DFT results

Lu2InGaSe6 (space group P-6m2), at 6 GPa by PET-OMAD-S+D3(BJ) (machine-learned potential) → cell volume per atom 23.5 Å^3/atom
Co5Ni3SiGe3 (space group P3m1), at 4 GPa by PET-OMat-S (machine-learned potential) → cell volume per atom 11.2 Å^3/atom
LaSc2S4Cl (space group P4/mmm) by PET-MAD-S 1.6 (machine-learned potential) → lowest Γ-point phonon frequency excluding acoustic modes (imaginary reported as negative) 57.68 cm^-1
rock-salt SnTe (space group Fm-3m) by GGA-PBE → shear modulus (VRH average) 28.18 GPa, Hill-averaged Young's modulus 68.76 GPa, elastic stiffness constant C11 117.0 GPa, elastic stiffness constant C12 2.92 GPa, elastic stiffness constant C44 16.83 GPa, Poisson's ratio (Hill) 0.220; vs measured: shear modulus = 20.8 GPa (isotropic average of measured elastic constants), Young's modulus = 51.2 GPa (ultrasonic pulse echo), C11 = 112.5 GPa (298 K), C12 = 2.1 GPa (298 K), C44 = 9.69 GPa (298 K), Poisson's ratio = 0.3 (ultrasonic pulse echo)